DFT results

formula  space group  case  functional  remark  result  experimental value
TaAl  P21/m  -  r²SCAN+rVV10+SOC  -  DOS within ~0.2 eV of E$_F$ 0.420 states/eV per atom; average v$_F$ 4.476 10⁵ m/s  -
HfZrCo4  F-43m  -  vdW-DF  -  DOS within ~0.2 eV of E$_F$ 1.419 states/eV per atom  -
AgAl7  Cmmm  -  r2SCAN meta-GGA  doubtful  DOS within ~0.2 eV of E$_F$ 0.306 states/eV per atom  -
Y$_2$PtAg  Fm$\bar{3}$m  -  r2SCAN meta-GGA  -  DOS within ~0.2 eV of E$_F$ 0.609 states/eV per atom; average v$_F$ 5.747 10⁵ m/s; orientationally averaged unscreened plasma frequency 5.258 eV; orientationally averaged ρλ figure of merit 11.32 10⁻¹⁶ Ω m²  -
SrAuO$_2$  P4/mmm  -  DFT-LDA  -  DOS within ~0.2 eV of E$_F$ 0.117 states/eV per atom  -
Sn$_4$SiGe$_5$  Cm  -  r2SCAN meta-GGA  -  DOS within ~0.2 eV of E$_F$ 0.015 states/eV per atom  -
GaGe$_5$  P$\bar{3}$m1  -  vdW-DF3-opt2  -  DOS within ~0.2 eV of E$_F$ 0.459 states/eV per atom  -
Ga2AlAsP4  Amm2  -  GGA-PBEsol  -  DOS within ~0.2 eV of E$_F$ 0.201 states/eV per atom; G$_{VRH}$ 14.97 GPa; VRH-averaged elastic modulus E 40.79 GPa; ν$_H$ 0.362; polycrystalline P-wave velocity 4.346 km/s; S-wave velocity of the polycrystalline material 2.021 km/s  -
iron monoboride (FeB)  Pnma  with the lattice vectors of VB  r2SCAN meta-GGA  -  DOS within ~0.2 eV of E$_F$ 0.495 states/eV per atom; spin polarisation in the vicinity of the Fermi level -43.09 %; largest local spin magnetic moment μ$_{spin}$ 2.470 μ_B  unstrained FeB (Pnma): ordered moment = 1.1 μB (for Fe, 4 K, magnetisation)
Sc$_3$NiCu$_2$  Cmmm  -  r2SCAN meta-GGA  -  DOS within ~0.2 eV of E$_F$ 0.644 states/eV per atom  -
Mg$_3$ZnCd  Imm2  at a pressure of 2 GPa  rMS-RPBEl  -  DOS within ~0.2 eV of E$_F$ 0.301 states/eV per atom  -
In$_5$PSb$_4$  R3m  -  r2SCAN meta-GGA  -  DOS within ~0.2 eV of E$_F$ 0.040 states/eV per atom  -
AgCuAl$_2$  I$\bar{4}$m2  -  HISS+SOC  -  DOS within ~0.2 eV of E$_F$ 0.284 states/eV per atom; average v$_F$ 11.11 10⁵ m/s  -
RhSn2  Fm-3m  +1% biaxial strain in the (001) plane  HSE06 hybrid DFT  -  DOS within ~0.2 eV of E$_F$ 0.315 states/eV per atom; average v$_F$ 9.818 10⁵ m/s; E$_{strain}$ 2.438 meV/atom; mean in-plane stress (negative in compression) 1.681 GPa  -
Cu$_2$IrAg  Pmmm  -  rSCAN  -  DOS within ~0.2 eV of E$_F$ 0.824 states/eV per atom; average v$_F$ 3.831 10⁵ m/s  -
Na$_2$NiZnO$_4$  P2/m  +2.4% [100] uniaxial strain  AM05  -  DOS within ~0.2 eV of E$_F$ 0.372 states/eV per atom  -
Y$_2$AgAl$_7$  P$\bar{4}$m2  -  HSE06 hybrid DFT  -  DOS within ~0.2 eV of E$_F$ 0.295 states/eV per atom  -
Ca$_2$RhCuGa  Imm2  at a pressure of 0.5 GPa  r2SCAN meta-GGA  -  DOS within ~0.2 eV of E$_F$ 0.471 states/eV per atom  -
MgFePt$_2$  P4/mmm  -0.5% (001) biaxial strain  r2SCAN meta-GGA  -  DOS within ~0.2 eV of E$_F$ 0.446 states/eV per atom; average v$_F$ 5.691 10⁵ m/s; spin polarisation in the vicinity of the Fermi level -51.46 %; largest local spin magnetic moment μ$_{spin}$ 3.384 μ_B; E$_{strain}$ 0.428 meV/atom; mean in-plane stress (negative in compression) -1.132 GPa  -
Hf$_2$Zr$_2$O  P$\bar{3}$m1  -  DFT-LDA  -  DOS within ~0.2 eV of E$_F$ 0.841 states/eV per atom  -
SnPbGe$_2$  Pmc2$_1$  +1.6% (001) biaxial strain  GGA-PBEsol  -  DOS within ~0.2 eV of E$_F$ 0.106 states/eV per atom; E$_{strain}$ 5.016 meV/atom; mean in-plane stress (negative in compression) 1.630 GPa  -
Ag$_2$AsS$_3$  Imm2  -4.5% (100) biaxial strain  r2SCAN meta-GGA  doubtful: the average over energy may be far from the value at the Fermi level itself, and can even change the other way  DOS within ~0.2 eV of E$_F$ 0.645 states/eV per atom  -
WRu$_3$  Pmmn  -  WC  -  DOS within ~0.2 eV of E$_F$ 0.989 states/eV per atom  -
YNiCuZn  R3m  -  HISS  -  DOS within ~0.2 eV of E$_F$ 0.427 states/eV per atom; average v$_F$ 7.105 10⁵ m/s  -
Hf$_2$NbSe$_2$Te$_4$  P3m1  +0.5% [11$\bar{2}$0] uniaxial strain  r²SCAN+D3(BJ)-ATM  -  DOS within ~0.2 eV of E$_F$ 0.368 states/eV per atom; E$_{strain}$ 0.157 meV/atom; uniaxial stress (tension positive) 0.404 GPa  -
zirconium digermanide (ZrGe$_2$)  Fddd  -  GGA-PBEsol  -  DOS within ~0.2 eV of E$_F$ 0.323 states/eV per atom; orientationally averaged unscreened plasma frequency 5.318 eV; orientationally averaged ρλ figure of merit 13.80 10⁻¹⁶ Ω m²  -
LaAgZnIn  F$\bar{4}$3m  -  HSE06 hybrid DFT  -  DOS within ~0.2 eV of E$_F$ 0.314 states/eV per atom; average v$_F$ 9.373 10⁵ m/s  -
BaPdInGa  R3m  -  DFT-LDA  -  DOS within ~0.2 eV of E$_F$ 0.742 states/eV per atom; average v$_F$ 4.139 10⁵ m/s  -
InGa$_2$  I4/mmm  -  GGA-PBEsol  -  DOS within ~0.2 eV of E$_F$ 0.373 states/eV per atom; average v$_F$ 11.86 10⁵ m/s; orientationally averaged unscreened plasma frequency 10.79 eV; Drude plasma frequency for light polarized in the basal plane 11.14 eV; unscreened plasma frequency along c 10.06 eV; orientationally averaged ρλ figure of merit 6.565 10⁻¹⁶ Ω m²  -
Hf$_2$TiNbN  P4/mmm  -  r2SCAN meta-GGA  -  DOS within ~0.2 eV of E$_F$ 0.571 states/eV per atom; G$_{VRH}$ 94.16 GPa; VRH-averaged elastic modulus E 239.0 GPa; elastic constant C$_{11}$ 281.1 GPa; elastic constant C$_{12}$ 110.2 GPa; elastic constant C$_{13}$ 126.8 GPa  -
L12 Fe3Ga  Pm-3m  -1% biaxial strain in the (001) plane  LAK  -  DOS within ~0.2 eV of E$_F$ 0.597 states/eV per atom; average v$_F$ 3.885 10⁵ m/s; spin polarisation in the vicinity of the Fermi level -45.47 %; largest local spin magnetic moment μ$_{spin}$ 2.847 μ_B; E$_{strain}$ -0.308 meV/atom; mean in-plane stress (negative in compression) 0.410 GPa  unstrained Fe3Ga (Fm-3m): ordered moment = 2.18 μB (for Fe, 298 K, site D)
SrAl$_2$GaSi  I4mm  -  LDA (VWN)  -  DOS within ~0.2 eV of E$_F$ 0.464 states/eV per atom  -